{"compound": "AgInGeSe4", "space_group": "I-4", "method": "r2SCAN meta-GGA", "energy of formation [eV per atom]": -0.45}
{"compound": "La4P3Se", "space_group": "Cmmm", "method": "r2SCAN meta-GGA", "resistivity at 300 K of a square wire 8 nm wide in r2SCAN, with any correction for spin-orbit coupling [μΩ cm]": 49.8, "Drude lifetime of the electrons at 300 K in r2SCAN, with any correction for spin-orbit coupling [fs]": 19.2, "phonon-limited resistivity at 77 K by Ziman's formula in r2SCAN, with any correction for spin-orbit coupling [μΩ cm]": 3.16, "plasma energy in r2SCAN, with any correction for spin-orbit coupling [eV]": 3.34, "rise of the phonon-limited resistivity with temperature at 300 K in r2SCAN, with any correction for spin-orbit coupling [% per K]": 0.371, "ratio of the highest to the lowest resistivity by direction in r2SCAN, with any correction for spin-orbit coupling": 1.08}
{"compound": "Ta5Re3", "space_group": "P4/mmm", "method": "Ziman's formula (on r2SCAN's electron-phonon coupling, with PBEsol's spin-orbit correction)", "rise of the phonon-limited resistivity with temperature at 300 K in r2SCAN, with any correction for spin-orbit coupling [% per K]": 0.365}
{"compound": "Sc3GaO (111)", "space_group": "Pm-3m", "method": "r2SCAN meta-GGA", "work function [eV]": 4.02}
{"compound": "double perovskite Ca2AlNbO6", "method": "r2SCAN meta-GGA", "bulk modulus [GPa]": 189}
{"compound": "NaGeSbTe3", "space_group": "P3m1", "method": "HSE06 hybrid DFT", "computed band gap [eV]": 1.15}
{"compound": "C14 WBe2", "space_group": "P63/mmc", "method": "r2SCAN meta-GGA", "volume [Å³ per atom]": 10.4}
{"compound": "Co2CuGe2", "space_group": "Pmma", "system": "(010) surface", "method": "r2SCAN meta-GGA", "surface energy [J/m²]": 1.47}
{"compound": "Ba3SeO6", "space_group": "R-3", "method": "HSEsol", "electronic permittivity": 3.80, "lowest optical vibration at Γ [cm⁻¹]": 62, "highest vibration at Γ, with the longitudinal shift [cm⁻¹]": 745}
{"compound": "MgTiF6 (01-12)", "space_group": "R-3", "method": "r2SCAN+U+rVV10", "surface energy [J/m²]": 0.51}
{"compound": "NaPd3Si2", "space_group": "Imm2", "method": "r2SCAN meta-GGA", "resistivity at 300 K [μΩ cm]": 28.1}
{"compound": "Fe13Ge2", "space_group": "P-1", "system": "(110) surface", "method": "r2SCAN meta-GGA", "surface energy [J/m²]": 2.12}
{"compound": "Y2SiTe", "space_group": "R-3m", "method": "r2SCAN meta-GGA", "shear modulus [GPa]": 42, "Young's modulus [GPa]": 102}
{"compound": "Ti4In2CO", "space_group": "P-3m1", "method": "r2SCAN meta-GGA", "density [g/cm³]": 6.35, "energy above competing phases [meV/atom]": 56, "cohesive energy [eV/atom]": 5.36, "states at Fermi level [per eV per atom]": 0.44}
{"compound": "PbZn2SiN4", "space_group": "Pmn2_1", "method": "HSE06 hybrid DFT", "computed least direct gap [eV]": 1.61, "computed band gap with spin-orbit coupling [eV]": 1.63, "density [g/cm³]": 7.19, "energy above competing phases [meV/atom]": 283}
{"compound": "AgCd2AlS4", "space_group": "I-42m", "method": "AMSET without the carriers' screening of phonons (r2SCAN's bands fitted to HSE06's, with spin-orbit coupling)", "share of polar phonons in the pure crystal's scattering of holes at 600 K [%]": 89, "ratio of the best axis's peak power factor with holes at 600 K by AMSET to the worst axis's at that doping": 2.3, "peak power factor with holes at 600 K by AMSET along the best axis [μW/(cm K²)]": 10.7, "conductivity with 10¹⁹ holes per cm³ at 600 K by AMSET [S/cm]": 2, "mobility with 10¹⁹ holes per cm³ at 600 K by AMSET [cm²/(V s)]": 1}
{"compound": "CuAlGeTe4", "space_group": "I-4", "method": "HSE06 hybrid DFT", "computed least direct gap [eV]": 1.32}
{"compound": "Cd5OS4", "space_group": "I-4m2", "method": "AMSET without the carriers' screening of phonons (r2SCAN's bands fitted to HSE06's, with spin-orbit coupling)", "share of polar phonons in the pure crystal's scattering of electrons at 900 K [%]": 94, "ratio of the best axis's peak power factor with electrons at 900 K by AMSET to the worst axis's at that doping": 1.1, "peak power factor with electrons at 900 K by AMSET along the best axis [μW/(cm K²)]": 3.5, "conductivity with 10¹⁹ electrons per cm³ at 900 K by AMSET [S/cm]": 61, "mobility with 10¹⁹ electrons per cm³ at 900 K by AMSET [cm²/(V s)]": 38}
{"compound": "Ca3Zn2Ge3", "space_group": "Cmcm", "method": "r2SCAN meta-GGA", "volume [Å³ per atom]": 21.5}
{"compound": "YSb3Te6", "space_group": "P2_1/m", "method": "phonons at Γ and the response to a field (r2SCAN+rVV10)", "static permittivity, as AMSET was given it": 43.5, "polar phonon's effective energy [meV]": 14}
{"compound": "sulvanite Cu3NbSe4", "space_group": "P-43m", "method": "r2SCAN+rVV10", "density [g/cm³]": 5.63, "energy above competing phases [meV/atom]": -72, "cohesive energy [eV/atom]": 4.32}
{"compound": "Tl2SnO3", "space_group": "Pnma", "method": "r2SCAN meta-GGA", "lattice thermal conductivity in its best direction at 300 K by the Boltzmann equation in r2SCAN [W/(m K)]": 3.22}
{"compound": "Zr3CBi", "space_group": "Cmcm", "method": "the Boltzmann equation for a metal (r2SCAN, scaled by Ziman's formula, with PBEsol's spin-orbit correction)", "phonon-limited resistivity at 77 K by Ziman's formula in r2SCAN, with any correction for spin-orbit coupling [μΩ cm]": 7.89}
{"compound": "NaSr4B3N6 (310)", "space_group": "Im-3m", "method": "r2SCAN meta-GGA", "surface energy [J/m²]": 1.25}
{"compound": "CsAg(SeO4)2", "space_group": "C2/m", "method": "r2SCAN meta-GGA", "lattice thermal conductivity along a at 300 K by the Boltzmann equation in r2SCAN [W/(m K)]": 0.66, "lattice thermal conductivity along b at 300 K by the Boltzmann equation in r2SCAN [W/(m K)]": 2.43, "lattice thermal conductivity along c at 300 K by the Boltzmann equation in r2SCAN [W/(m K)]": 0.40, "free path beyond which half of the heat is carried at 300 K by the Boltzmann equation in r2SCAN [nm]": 3.5, "mean lattice thermal conductivity with one isotope of each element at 300 K by the Boltzmann equation in r2SCAN [W/(m K)]": 1.19, "share of the heat-carrying phonons' scattering that is by four-phonon collisions at 300 K by the Boltzmann equation in r2SCAN [%]": 29.0}
{"compound": "Ba6PtAu", "space_group": "P2_1/m", "method": "r2SCAN meta-GGA", "cohesive energy [eV/atom]": 3.12}
{"compound": "Nb5Ga3", "space_group": "I4/mcm", "method": "DFT (PBEsol)", "volume [Å³ per atom]": 16.4, "experimental value": "volume = 16.78 Å³/atom (diffraction)"}
{"compound": "Ag2MgSiTe4", "space_group": "I-42m", "system": "temperature: 300", "method": "HSE06 hybrid DFT", "lattice thermal conductivity in its best direction at 300 K by the Boltzmann equation in HSE06 [W/(m K)]": 1.52, "mean lattice thermal conductivity with one isotope of each element at 300 K by the Boltzmann equation in HSE06 [W/(m K)]": 1.43, "share of the heat-carrying phonons' scattering that is by four-phonon collisions at 300 K by the Boltzmann equation in HSE06 [%]": 24.0, "free path beyond which half of the heat is carried at 300 K by the Boltzmann equation in HSE06 [nm]": 44.1, "lattice thermal conductivity along a at 300 K by the Boltzmann equation in HSE06 [W/(m K)]": 1.52, "lattice thermal conductivity along b at 300 K by the Boltzmann equation in HSE06 [W/(m K)]": 1.52}
{"compound": "Cu4(SO4)Te", "space_group": "P2_13", "method": "MS2", "energy of formation [eV per atom]": -0.55}
{"compound": "MoCoSi", "space_group": "Pnma", "method": "DFT (PBEsol)", "net moment [μB per atom]": 0.00}
{"compound": "Mg3WO6 (12-32)", "space_group": "R-3", "method": "r2SCAN+U", "surface energy [J/m²]": 1.18}
{"compound": "TiNi2", "space_group": "Fd-3m", "method": "r2SCAN meta-GGA", "remark": "the magnetic order is undecided", "largest atomic moment [μB]": 0.27, "magnetisation [T]": 0.04, "size of the spin polarisation at Fermi level [%]": 24, "lead of parallel spins over the best other order [meV per magnetic atom]": 2}